DFT results

1. monoclinic tantalum niobium oxide (TaNbO₄) (C2/m): G0W0@r2SCAN calculated minimum direct gap minus fundamental gap from G0W0, excluding exciton binding 0.30 eV
2. rock-salt YP (Fm-3m): r2SCAN meta-GGA total magnetic moment per atom 0.00 μB per atom
3. tetragonal Rb₄OBr₂ (I4/mmm): HSE06 hybrid DFT calculated smallest valence-to-conduction band separation at the same k-point 1.71 eV, calculated E_gap with SO coupling 1.71 eV
4. tetragonal intermetallic NiZnAl₄ (I4/mcm): r2SCAN meta-GGA total magnetic moment per atom 0.00 μB per atom
5. orthorhombic barium cerium manganese oxide (Ba₂CeMnO₅) (Imma): r2SCAN+U largest local moment 3.86 μ_B, net magnetization 0.00 T, energy by which FM order is favored over the best competing order -58 meV per magnetic atom
6. rhombohedral Ba₃Sb₂O₈ (R3̄m), (101̄1) surface: r2SCAN meta-GGA specific surface energy 0.60 J/m^2
7. tetragonal titanium tin antimonide (Ti₅SnSb₂) (I4/mcm): r2SCAN meta-GGA mass per unit volume 6.69 g/cm³, ΔE vs. competing phases 0 meV atom⁻¹, cohesive energy per atom 4.49 eV/atom, electronic DOS g(E_F) 0.88 per eV per atom
8. monoclinic hafnium vanadium oxide (HfV₂O₆) (C2/m): r2SCAN+U calculated bandgap energy 1.41 eV
9. MgHgF4 (C2/c): HSE06 hybrid DFT calculated bandgap energy 4.29 eV
10. tetragonal cobalt aluminum silicide (Co₅Al₄Si) (P4/mmm), (110) surface: r2SCAN meta-GGA specific surface energy 2.13 J/m^2
11. K2S2 (P-62m): r2SCAN+rVV10 bulk modulus K 22 GPa
12. tetragonal barium niobium oxide (Ba₄Nb₄O₁₁) (P4/mmm): r2SCAN meta-GGA modulus of rigidity (G) 89 GPa, Young's modulus 225 GPa
13. tetragonal K₂AlH₄F (P4/mmm): AFQMC on the volume (against r2SCAN) relative change in cell volume on going from DFT to auxiliary-field QMC -1.8 %
14. K2NiF4-type distrontium titanate, (001) surface: r2SCAN meta-GGA specific surface energy 0.76 J/m^2
15. tetragonal Zn₂PBr (I4̄2d): HSE06 hybrid DFT calculated smallest valence-to-conduction band separation at the same k-point 2.89 eV
16. orthorhombic AlSiP₃ (Pnma), (001) surface: r2SCAN meta-GGA specific surface energy 0.75 J/m^2
17. Hf2Ni3Ga5 (Cmc21): r2SCAN meta-GGA bulk modulus K 145 GPa
18. rhombohedral intermetallic YMg₂Fe₉ (R3̄m): PBEsol+DMFT at 600 K with a fixed double counting magnetic-ion PDOS normalized to the total DOS at the poorer DMFT gap edge (0 when the gap is absent or determined by a wide band) 0.00 %, mean long-time local moment on iron in dynamical mean-field theory 1.71 μ_B
19. orthorhombic gallium iron oxide: HSE06 hybrid DFT calculated bandgap energy 3.69 eV [experiment: band gap = 2.2 eV (orthorhombic Pna21, powder, 300 K, UV-vis diffuse reflectance)]
20. cubic BaSrCaMoO₆ (F4̄3m): DD-r2SCANH with spin-orbit coupling calculated bandgap energy 4.27 eV
21. orthorhombic intermetallic Ca₃Sn (Pnma): r2SCAN meta-GGA average volume per atom 31.8 Å³/atom
22. rhombohedral intermetallic V₄Mo₃Al (R3m): r2SCAN meta-GGA modulus of rigidity (G) 73 GPa, Young's modulus 194 GPa
23. orthorhombic bismuth metasilicate (Cmc2₁), (310) surface: r2SCAN+rVV10 specific surface energy 0.88 J/m^2
24. monoclinic scandium zirconium nitride (ScZr₅N₆) (C2/m): r2SCAN meta-GGA bulk modulus K 256 GPa
25. Fe6Ga2B (P-62m): r2SCAN with spin-orbit coupling in second variation orbital magnetic moment of the most magnetic atom (r2SCAN) 0.057 μ_B
26. scheelite-type barium molybdate(VI) (I4₁/a): HSE06 hybrid DFT calculated bandgap energy 5.58 eV [experiment: optical gap = 4.47 eV (scheelite, powder, ball-milled 30 min at 850 rpm, crystallite size 27 nm, UV-Vis absorption)]
27. alpha-Al2O3 (R-3c), (01-12) surface: r2SCAN meta-GGA specific surface energy 1.94 J/m^2 [experiment: Al2O3 (R-3c): mean surface energy = 1 J/m² (from equilibrium with liquid nickel, sessile drop)]
28. tetragonal strontium palladium germanide (SrPd₂Ge₂) (I4/mmm): r2SCAN meta-GGA modulus of rigidity (G) 35 GPa, Young's modulus 92 GPa
29. tetragonal Ni₄(PO₄)₃ (I4̄2d): a test of r2SCAN+U's magnetic order (no splitting calculated) (remark: not an altermagnet) average altermagnetic splitting ⟨ΔE⟩ from HSE06 0.000 eV
30. orthorhombic Sr₂BN₂Cl (Pnma): r2SCAN meta-GGA modulus of rigidity (G) 19.9 GPa, Young's modulus 53 GPa
31. Nb2SiC (P63/mmc): r2SCAN meta-GGA heat of formation -0.61 eV/atom
32. hexagonal Y2O2S (P-3m1): G0W0@r2SCAN minimum direct gap minus fundamental gap from G0W0 on top of r2SCAN 0.10 eV